Ag8SnSe6 (Pmn21) was studied in r2SCAN, where its electron band mass equals 0.10 mₑ. Experiment gives Ag8SnSe6 (Pmn21) an electron mass of 0.2 m_e (300 K, density-of-states mass from Seebeck and Hall data).
Fr2VSeS2 (C2/m) was studied in r2SCAN+rVV10, where its electron band mass equals 6.00 mₑ.
FeNi5Pt2 (Pbam) was studied in r2SCAN, where its Fe 3d partial density of states at the Fermi level per eV per Fe atom equals 0.35, its Ni 3d partial density of states at the Fermi level per eV per Ni atom equals 0.79 and its Pt 5d partial density of states at the Fermi level per eV per Pt atom equals 0.30.
Within r2SCAN, Zr3Ir2AuZn3 (P-62m) is found to have a V_zz(Zr) of 5.86 ×10²¹ V/m², a η_Q(Zr) of 0.41, a size of the Zr NMR quadrupolar coupling C_Q of 24.9 MHz, a Zr NQR frequency ν_NQR (highest line) of 7.26 MHz, a V_zz(Zn) of 3.33 ×10²¹ V/m² and a η_Q(Zn) of 0.59.